DFT results

| Compound | Symmetry | Case | Method | Volume [Å³ per atom] | expt. |
|---|---|---|---|---|---|
| intermetallic KAu4In6 | P-6m2 | - | DFT-PBEsol | 22.7 | volume = 22.70 Å³/atom (293 K, diffraction) |
| Cd3HgSe3Te | P3m1 | - | DFT-PBEsol | 29.8 | - |
| Ga2SeS | P-6m2 | - | PBE+D3(BJ) | 22.9 | - |
| Ga2AsSb | Pmm2 | - | CHGNet 0.3.0 (machine-learned potential) | 26.6 | - |
| zirconium orthosilicate (ZrSiO4) | P2_1/c | - | DFT-PBEsol | 10.0 | ZrSiO4 (I41/amd): volume = 10.97 Å³/atom (diffraction) |
| ZrVMo2Si4 (zirconium vanadium molybdenum silicide) | Pmm2 | - | optB88-vdW | 15.7 | - |
| HfZr3S8 (hafnium zirconium sulfide) | I-42m | - | SevenNet-0+D3(BJ) (machine-learned potential) | 20.1 | - |
| HfGeSi4N8 | I-4 | (001) in-plane biaxial strain of -1.5% | DFT-PBE | 10.8 | - |